DFT results

SevenNet-0 (machine-learned potential) predicts that Ca6FNPbSn (space group F-43m, No. 216) has a lowest optical phonon at the zone centre (negative if imaginary) of 42.46 cm⁻¹.
r2SCAN+D3(BJ) predicts that Cu2O3Si (space group Cmc21, No. 36) (-0.8% biaxial strain parallel to (100)) has a lowest optical phonon at the zone centre (negative if imaginary) of 54.98 cm⁻¹.
r2SCAN gives Ca6SSe4Te (space group C2/m, No. 12) a lowest optical phonon at the zone centre (negative if imaginary) of 95.09 cm⁻¹, a mean electronic relative permittivity of 5.164 and a long-wavelength refractive index (mean over directions) of 2.272.
PBEsol predicts that AuNi2Pt3 (space group P4/mmm, No. 123) (at a pressure of 10 GPa) has a lowest optical phonon at the zone centre (negative if imaginary) of 66.83 cm⁻¹.
PET-OMAD-S (machine-learned potential) predicts that Sb2Sc3Se (space group Immm, No. 71) (-3.6% strain along the [100] axis, no transverse cell relaxation) has a lowest optical phonon at the zone centre (negative if imaginary) of 42.54 cm⁻¹.
In the lab, unstrained N4Si3 (P63/m) shows a thermal conductivity of 69 W/(m K) (in the basal plane, 300 K). In the lab, unstrained N4Si3 (phase not stated) shows a thermal conductivity of 30 W/(m K) (ceramic, dense). In the lab, unstrained N4Si3 (β, P63/m) shows a thermal conductivity of 180 W/(m K) (along c, individual grain in sintered ceramic, thermoreflectance microscopy). PBEsol gives γ-N4Si3 (+1.5% strain applied along the [111] axis) a lowest optical phonon at the zone centre (negative if imaginary) of 303.0 cm⁻¹, a mean lattice thermal conductivity at 300 K of 105.5 W/(m K), a lattice thermal conductivity across the c axis at 300 K of 105.1 W/(m K), a lattice thermal conductivity along the c axis at 300 K of 106.2 W/(m K) and a mean lattice thermal conductivity at 300 K with a single isotope of each element of 108.4 W/(m K).
MACE-MPA-0 (machine-learned potential) predicts that CdSb2 (space group I4122, No. 98) (under biaxial strain of +1.5% in the (110) plane, other dimensions fixed) has a lowest optical phonon at the zone centre (negative if imaginary) of 28.63 cm⁻¹.
r2SCAN predicts that AgGa3Sc2 (space group P3m1, No. 156) has a lowest optical phonon at the zone centre (negative if imaginary) of 105.5 cm⁻¹.